DFT results

compound, space group, case, experimental value, theory, volume [Å³ per atom]
In4TeSe2S, P3m1, -, -, PBE+D3(BJ), 29.6
ZrCu3O4, P2/m, at 1.5 GPa, -, PET-OMat-S (machine-learned potential), 12.8
HfNb2N3 (hafnium niobium nitride), P4/mmm, -, -, r2SCAN meta-GGA, 11.0
Ta2WMoC4 (tantalum tungsten molybdenum carbide), Amm2, +1.5% equibiaxial strain in (010), -, PET-OMat-S (machine-learned potential), 11.3
ordered InAs0.75P0.25, P-43m, -, -, GGA-PBE, 28.8
ordered Ga0.5Al0.5P, Cm, +3% equibiaxial strain in (010), -, GGA-PBE, 21.8
AgS, I41/acd, -, -, PET-OMat-S (machine-learned potential), 20.1
rutile VO2, -, -, volume 9.77 Å³/atom (diffraction), GGA-PBE, 9.9
intermetallic LiPdGa2, Fm-3m, under an applied pressure of 5 GPa, LiPdGa2 (Fm-3m) at ambient pressure: volume 13.87 Å³/atom (diffraction), rev-vdW-DF2, 13.8
Hf4CN3, C2/m, "C2/m ordering, 46% unlike pairs", -, r2SCAN meta-GGA, 11.7
body-centered cubic Sn, -, -, "Sn (I41/amd): volume 27.06 Å³/atom (298 K, diffraction)", MACE-MPA-0 (machine-learned potential), 27.3
SnGe3, P63mc, +0.5% biaxial strain in the (0001) plane, -, GGA-PBEsol, 25.9
GaAl2N3, Cm, -, -, PET-OMat-S (machine-learned potential), 11.0
LaCrTeO6, P-31c, -, -, GGA-PBEsol, 13.3
NaLaAsI, P4/mmm, -, -, DFT-LDA, 29.3
beta-CoAl, -, under an applied pressure of 12 GPa, -, r2SCAN meta-GGA, 10.7